Q: What does rVV10 give for orthorhombic SiP₂ (No. 62)?
A: The volume is 21.1 Å³/atom.
In experiments on SiP2 (Pa-3), the volume is 15.36 Å³/atom (diffraction).